DFT results

Task: estimate the hybrid DFT (HSE06) result for NaAsSe2 (Pbca).
Answer: volume per atom 27.6 Å3/atom
Measurements on NaAsSe2 (Pbca) find a volume of 26.13 Å³/atom (diffraction).

Q: What does r2SCAN+D4 give for L12 ScAl3 (Pm-3m)?
A: The bulk modulus is 96 GPa.
When ScAl3 (Pm-3m) is measured, the bulk modulus is 99 GPa (L1_2, 298 K).

Q: What does hybrid DFT (HSE06) give for pyrite-type SiP2?
A: The formation enthalpy is -0.15 eV/atom.

Task: estimate the evGW0 result for Ba2YGaTe5 (Cmc21) (on the r2SCAN+rVV10 structure).
Answer: computed smallest direct band-gap energy E_g,dir 1.60 eV
Experimentally, it has a band gap of 1.08 eV (powder, diffuse reflectance).

Q: What does G₀W₀@r2SCAN give for chalcopyrite CdGeP2 (I-42d) (geometry: r2SCAN)?
A: The computed band-gap energy is 1.65 eV.
In the lab, it shows a band gap of 1.8 eV (0 K).

Q: What does RPBE give for hexagonal CuS?
A: The net magnetic moment μ is 0.00 μ_B/atom.

Q: What does PBE+U give for NiO (Fm-3m)?
A: The effective isotropic shear modulus μ is 94.6 GPa, the aggregate Young's modulus is 242 GPa, the effective isotropic Poisson ratio is 0.278, the elastic constant C11 is 326 GPa, the elastic constant C12 is 109 GPa and the elastic constant C13 is 109 GPa.
Measurements on NiO (Fm-3m) find a shear modulus of 90.8 GPa (at 298 K, from the elastic constants), a Young's modulus of 220 GPa (298 K, fully dense), a Poisson's ratio of 0.28 (single crystal, 298 K), a C11 of 271 GPa (298 K, ultrasonic) and a C12 of 125 GPa (298 K, ultrasonic).

Q: What does DD-r2SCANH with spin-orbit coupling give for In2Na2GeSe6 (Cc) (at the r2SCAN+rVV10 geometry)?
A: The computed band-gap energy is 2.84 eV.
In experiments on it, the band gap is 2.47 eV (powder, UV-vis-NIR diffuse reflectance).

Task: estimate the HSEsol result for Th3P4-type La3Se4.
Answer: a 8.966 Å
In experiments on La3Se4 (I-43d), a = 9.06 Å (diffraction).

Q: What does HSE06, corrected for spin-orbit coupling give for half-Heusler CoZrSb?
A: The formation enthalpy is -0.68 eV/atom.

Q: What does PBE0 give for rock-salt CaSe?
A: The static dielectric constant κ is 11.0.
Experimentally, it has a static permittivity of 7.8.

Task: estimate the revPBE+D3 result for C15 Co2Zr (Fd-3m).
Answer: net magnetic moment μ 0.00 μ_B/atom

Q: What does vdW-DF3-opt2 give for IrS2 (Pnma)?
A: The computed band-gap energy is 0.47 eV.
In the lab, it shows an optical gap of 0.9 eV (298 K).

Q: What does vdW-DF2 give for chalcopyrite ZnSnP2 (I-42d) (remark: without LO-TO splitting)?
A: The ω_max(Γ) is 311 cm⁻¹.

Q: What does rev-vdW-DF2 give for D022 Ni3V (I4/mmm)?
A: The net magnetic moment μ is 0.00 μ_B/atom.

Q: What does BLYP give for InSb?
A: The effective isotropic shear modulus μ is 18.1 GPa, the aggregate Young's modulus is 45.0 GPa, the effective isotropic Poisson ratio is 0.244, the elastic constant C11 is 45.7 GPa, the elastic constant C12 is 21.0 GPa and the elastic constant C13 is 21.0 GPa.
Experimentally, it has a shear modulus of 22.1 GPa (isotropic average of measured elastic constants), a Young's modulus of 61.9 GPa (zincblende, isotropic polycrystal average), a Poisson's ratio of 0.298 (isotropic average of measured elastic constants), a C11 of 68.47 GPa (zincblende, 298 K) and a C12 of 36.7 GPa (zincblende, 298 K).

Q: What does SCAN give for A15 AuNb3?
A: The longitudinal sound velocity is 5.11 km s⁻¹, the v_T is 2.52 km s⁻¹ and the θ_D is 318 K.
Experimentally, it has a Debye temperature of 280 K (A15, calorimetric).

Q: What does r2SCAN0 give for RhHf (Pm-3m)?
A: The θ_D is 314 K.
Measurements on RhHf (phase not stated) find a Debye temperature of 270 K (calorimetric, annealed 3 h at 1600 °C, low-temperature specific heat).

Task: estimate the rev-vdW-DF2 result for Heusler GaHfNi2.
Answer: formation enthalpy -0.56 eV/atom

Q: What does hybrid DFT (HSE06) give for monoclinic Cu2GeS3?
A: The elastic constant C33 is 135 GPa, the elastic constant C44 is 30.8 GPa and the elastic constant C66 is 38.8 GPa.

Task: estimate the revPBE+D3 result for perovskite TiYO3.
Answer: effective isotropic shear modulus μ 81.7 GPa, aggregate Young's modulus 214 GPa, effective isotropic Poisson ratio 0.311, elastic constant C11 320 GPa, elastic constant C12 142 GPa and elastic constant C13 158 GPa

Task: estimate the DFT (PBE) result for D019 YAl3 (P63/mmc).
Answer: a 6.286 Å and cell length c 4.620 Å
In the lab, it shows a = 6.276, c = 4.582 Å.

Task: estimate the hybrid DFT (HSE06) result for K2Mn(SO4)2·2H2O (P-1).
Answer: a 6.608 Å, b-axis lattice constant 7.483 Å, cell length c 10.749 Å, angle between the b and c axes 72.69 degrees, β angle 73.80 degrees and lattice angle γ 68.98 degrees

Task: estimate the r2SCAN+D4 result for Bi3FeMo2O12 (C2/c) (remark: in its own antiferromagnetic order).
Answer: net magnetic moment μ 0.00 μ_B/atom